First-principles data

## (10-2) beta-SO3 surface (P21/c)
r2SCAN meta-GGA results
ionisation energy: 9.86 eV

## ZnHfTeO6 (P312)
r2SCAN meta-GGA results
net spin moment: 0.00 μ_B/atom

## luzonite-type AlGa3As4
HSE06 hybrid DFT results
calculated minimum vertical gap between the valence and conduction bands: 1.66 eV
expt.: Ga0.75Al0.25As (alloy, F-43m): band gap = 1.81 eV (film, 300 K, direct, reflectivity)

## Be2Al6O11 (C2/c)
r2SCAN meta-GGA results
calculated bandgap energy: 6.96 eV

## HgBrCl (Pnma)
HSE06 hybrid DFT results
calculated minimum vertical gap between the valence and conduction bands: 3.59 eV
calculated band gap with SOC: 3.44 eV

## Cd2TeSe (P-4m2)
HSE06 hybrid DFT results
calculated bandgap energy: 1.31 eV

## OsIr2 (P3112)
r²SCAN+rVV10 results
atomic volume: 14.0 Å^3/atom

## MgAl2Te4 (Pc)
HSE06 hybrid DFT results
calculated minimum vertical gap between the valence and conduction bands: 2.94 eV
calculated band gap with SOC: 2.50 eV

## Cs2Hg3C22 (Cmmm)
r2SCAN meta-GGA results
atomic volume: 14.2 Å^3/atom

## HfCo2Ge (Fm-3m)
r2SCAN meta-GGA results
shear elastic modulus: 81 GPa
elastic modulus (E): 213 GPa

## CaAl4 (I4/mmm), (101) surface
r2SCAN meta-GGA results
electron work function: 3.25 eV

## (010) Zn3IO5F3 surface (Cmmm)
r²SCAN+rVV10 results
ionisation potential from a semi-local functional: 8.20 eV
depth of the conduction band minimum below the vacuum level in semilocal DFT: 6.89 eV

## ThSi2N2 (P-3m1)
r²SCAN+D4 results
shear elastic modulus: 72 GPa
elastic modulus (E): 187 GPa

## Al7PbTl3S13 (R3c)
r2SCAN meta-GGA results
electronic dielectric permittivity ε_el (r2SCAN meta-GGA): 4.38

## ThPt5Si (P4/mmm), (113) surface
r2SCAN meta-GGA results
surface energy γ: 1.45 J/m^2

## Y2MgB4O10 (P21/c)
r2SCAN meta-GGA results
atomic volume: 9.0 Å^3/atom

## BaAlGeN3 (P21)
HSE06 hybrid DFT results
net spin moment: 0.00 μ_B/atom

## (111) IrVGe surface (F-43m)
r2SCAN meta-GGA results
surface energy γ: 2.02 J/m^2

## Ni3Ce3Sb4 (I-43d)
r2SCAN meta-GGA results
atomic volume: 21.4 Å^3/atom

## Ga2Mg3BaGe2O10Cl2 (C2)
r2SCAN meta-GGA results
E_f: -2.42 eV per atom

## InLiO2 (R-3m)
HSE06 hybrid DFT results
calculated minimum vertical gap between the valence and conduction bands: 4.10 eV
calculated band gap with SOC: 3.98 eV
expt.: InLiO2 (tetragonal, I41/amd): band gap = 4.0 eV (powder, UV-vis diffuse reflectance)

## (11-20) V2Ca3O8 surface (R-3c)
r2SCAN meta-GGA results
ionisation energy: 5.86 eV

## Ac2Si2Se7 (P21/c)
r2SCAN meta-GGA results
calculated bandgap energy: 2.30 eV

## SrTa2O6 (R32)
HSE06 hybrid DFT results
atomic volume: 13.6 Å^3/atom
expt.: SrTa2O6 (Pnma): volume = 13.12 Å³/atom (diffraction)

## InHgK3TeS3 (P21/c)
r2SCAN meta-GGA results
E_f: -1.03 eV per atom

## SiC (P21/c)
r2SCAN meta-GGA results
net spin moment: 0.00 μ_B/atom

## MnSiTe3 (P-31c)
r2SCAN meta-GGA results
calculated bandgap energy: 0.00 eV

## Sn3Ga4Zr10 (P31m)
r2SCAN meta-GGA results
theoretical density: 7.12 g/cc
decomposition energy ΔE_d (compound minus competing phases): 63 meV per atom
atomisation energy per atom: 5.19 eV per atom
DOS at E_F: 1.01 per eV per atom

## (001) Bi3Lu5S12 surface (P21/m)
r²SCAN+rVV10 results
ionisation potential from a semi-local functional: 7.00 eV
depth of the conduction band minimum below the vacuum level in semilocal DFT: 4.89 eV

## AgInTe2 (P-4m2)
r²SCAN+rVV10 results
theoretical density: 5.94 g/cc
decomposition energy ΔE_d (compound minus competing phases): 10 meV per atom
atomisation energy per atom: 3.02 eV per atom
expt.: AgInTe2 (I-42d): cohesive energy = 2.68 eV per atom (heat of atomization); AgInTe2 (chalcopyrite, I-42d): density = 6.12 g/cm³ (X-ray)

## Mg5Pb5Ag8Li2S20 (I-4)
r2SCAN meta-GGA results
E_f: -0.64 eV per atom

## VGa20Y11O48 (C2)
r²SCANh results
E_f: -2.79 eV per atom